{"compound": "MnFeNi6", "space_group": "#123", "system": "+0.75% isotropic strain within the (001) plane", "method": "MEAM (force field)", "cell volume per atom [Å³/atom]": 11.3}
{"compound": "GaAl2N3", "space_group": "#8", "system": "-1% isotropic strain within the (001) plane", "method": "MACE-MPA-0 (machine-learned potential)", "cell volume per atom [Å³/atom]": 10.9}
{"compound": "CoAg", "space_group": "#166", "system": "nonmagnetic calculation", "method": "WC", "cell volume per atom [Å³/atom]": 13.5}
{"compound": "ScMn2AlC", "space_group": "#123", "system": "nonmagnetic calculation", "method": "DFT (LDA)", "cell volume per atom [Å³/atom]": 12.1}
{"compound": "Sr2ZrHfS6", "space_group": "#164", "system": "under an applied pressure of 4.5 GPa", "method": "DFT-PBEsol", "cell volume per atom [Å³/atom]": 21.5}
{"compound": "fcc platinum", "system": "under an applied pressure of 4 GPa", "method": "LAK", "cell volume per atom [Å³/atom]": 15.8, "observed": "Pt (Fm-3m) at ambient pressure: volume = 15.09 Å³/atom (diffraction)"}
{"compound": "AgAlSSe", "space_group": "#160", "system": "-3% isotropic strain within the (0001) plane", "method": "DFT-PBEsol", "cell volume per atom [Å³/atom]": 22.3}
{"compound": "zinc blende gallium bismide", "space_group": "#216", "system": "-0.5% [110] uniaxial strain", "method": "PBEsol+SOC", "cell volume per atom [Å³/atom]": 32.1}
{"compound": "Zr2Se3S", "space_group": "#8", "method": "r2SCAN+rVV10", "cell volume per atom [Å³/atom]": 25.0}
{"compound": "Fe2CoPt", "space_group": "#47", "method": "MACE-MPA-0 (machine-learned potential)", "cell volume per atom [Å³/atom]": 12.9}
{"compound": "MgCdAlGa3Se8", "space_group": "R3m", "method": "DFT-PBEsol", "cell volume per atom [Å³/atom]": 22.9}
{"compound": "Bi2RuAlO6", "space_group": "#148", "method": "PET-OMat-S (machine-learned potential)", "cell volume per atom [Å³/atom]": 11.9}
{"compound": "YScGaN3", "space_group": "P3m1", "method": "SevenNet-l3i5 (machine-learned potential)", "cell volume per atom [Å³/atom]": 12.1}
{"compound": "Co5Ru3", "space_group": "#187", "method": "DFT-PBE", "cell volume per atom [Å³/atom]": 12.2}
{"compound": "Ga3PAs2", "space_group": "#8", "system": "-2% [010] uniaxial strain", "method": "DFT-PBE", "cell volume per atom [Å³/atom]": 22.4}
{"compound": "21R-SiC", "space_group": "R3m", "system": "+4.5% uniaxial strain along [0001]", "method": "DFT-PBEsol", "cell volume per atom [Å³/atom]": 10.7, "observed": "unstrained SiC (P3m1): volume = 10.34 Å³/atom (diffraction)"}
{"compound": "CdHgSSe", "space_group": "P3m1", "method": "DFT-PBE", "cell volume per atom [Å³/atom]": 28.4}
{"compound": "PtNiSi2", "space_group": "Pmn21", "method": "DFT-PBE", "cell volume per atom [Å³/atom]": 13.9}
{"compound": "CsBaBr3", "space_group": "#62", "method": "DFT (LDA)", "cell volume per atom [Å³/atom]": 37.2}
{"compound": "Si3C2Ge", "space_group": "#119", "system": "-4.5% isotropic strain within the (001) plane", "method": "PET-OMAD-S (machine-learned potential)", "cell volume per atom [Å³/atom]": 12.6}
{"compound": "CdZn3Se4", "space_group": "#25", "system": "+3.6% isotropic strain within the (100) plane", "method": "Stillinger-Weber (force field)", "cell volume per atom [Å³/atom]": 24.9}
{"compound": "Sr2N (distrontium nitride)", "space_group": "#166", "system": "+1% [0001] uniaxial strain", "method": "DFT (r2SCAN)", "cell volume per atom [Å³/atom]": 30.2}
{"compound": "trigonal Te", "space_group": "P3121", "system": "-2% uniaxial strain along [1-100]", "method": "DFT (LDA)", "cell volume per atom [Å³/atom]": 31.1, "observed": "unstrained Te (P3121): volume = 33.99 Å³/atom (diffraction)"}
{"compound": "CdP2O6 (cadmium metaphosphate)", "space_group": "#15", "method": "MACE-MPA-0 (machine-learned potential)", "cell volume per atom [Å³/atom]": 13.6, "observed": "CdP2O6 (Pbca): volume = 12.86 Å³/atom (diffraction)"}
{"compound": "CuZrMoO6", "space_group": "P42nm", "method": "SevenNet-0+D3(BJ) (machine-learned potential)", "cell volume per atom [Å³/atom]": 11.8}
{"compound": "CrAu4", "space_group": "#87", "system": "+0.5% [100] uniaxial strain", "method": "DFT-PBE", "cell volume per atom [Å³/atom]": 17.4}
{"compound": "AuCu5Cl6", "space_group": "#156", "method": "DFT (LDA)", "cell volume per atom [Å³/atom]": 18.7}
{"compound": "MoGeSi", "space_group": "#107", "system": "+2.4% isotropic strain within the (110) plane", "method": "DFT-PBEsol", "cell volume per atom [Å³/atom]": 14.6}
{"compound": "InBBi2", "space_group": "#160", "method": "PET-OMat-S (machine-learned potential)", "cell volume per atom [Å³/atom]": 28.3}
{"compound": "body-centered cubic elemental magnesium", "method": "EAM (force field)", "cell volume per atom [Å³/atom]": 23.2, "observed": "Mg (P63/mmc): volume = 23.24 Å³/atom (diffraction)"}
{"compound": "Fe2SSe", "space_group": "#99", "method": "DFT (LDA)", "remark": "doubtful", "cell volume per atom [Å³/atom]": 16.3}
{"compound": "TlGaSb2", "space_group": "#123", "method": "DFT-PBEsol", "cell volume per atom [Å³/atom]": 25.3}